| crystal | functional | volume [Å³/atom] | observed |
|---|---|---|---|
| galena (PbS) | DFT (LDA) | 24.5 | volume 26.15 Å³/atom (diffraction) |